First-principles data

| Crystal | Space group | Case | Theory | Remark | Result | experiment |
|---|---|---|---|---|---|---|
| PbGe₈Si₃ | P3m1, no. 156 | external pressure of 4 GPa | PET-OMAD-S (machine-learned potential) | without LO-TO splitting | top zone-centre optical mode 402 cm-1 | - |
| Sc4HfTiIn6 | I4/mmm | - | MACE-MPA-0 (machine-learned potential) | - | aggregate shear-wave velocity V_S 2.483 km/s; elastic-constant Debye temperature T_D 294.3 K | - |
| CsRb₂BiF₆ | R3, no. 146 | - | HSE06 | - | single-crystal elastic constant C33 21.10 GPa; single-crystal elastic constant C44 8.77 GPa; VRH Poisson's ratio 0.332; aggregate compressional wave velocity V_P 2.750 km/s; aggregate shear-wave velocity V_S 1.378 km/s; elastic-constant Debye temperature T_D 159.1 K | - |
| AgGaGeSe₄ | I4̄, no. 82 | - | LDA | - | calculated direct gap E_g,dir 0.944 eV | Ag0.5Ga0.5Ge0.5Se2 (alloy, I-42d): band gap = 2.01 eV (UV-Vis diffuse reflectance) |
| ZrSnO₄ | Cmmm, no. 65 | - | G0W0+BSE | - | n_BSE(589 nm) 2.039 | - |
| In₂CoNiSb₂ | R3m, no. 160 | (101̄0)-plane biaxial strain: -1% | r2SCAN | - | lattice parameter c 21.20 angstrom; calculated density 8.418 g/cc; mean NN distance 2.640 angstrom; shortest Co–neighbor distance in the first coordination shell 2.619 angstrom; distance from Co to its farthest first-shell neighbor 2.685 angstrom; out-of-plane strain normal to (101̄0) 0.972 % | - |
| ScPb | Cmcm | - | r²SCAN+SOC | - | cell volume per atom 25.0 Å^3/atom | - |
| Cs₂Cu₂SSe | Amm2, no. 38 | - | PBEsol | - | B_0 17 GPa | - |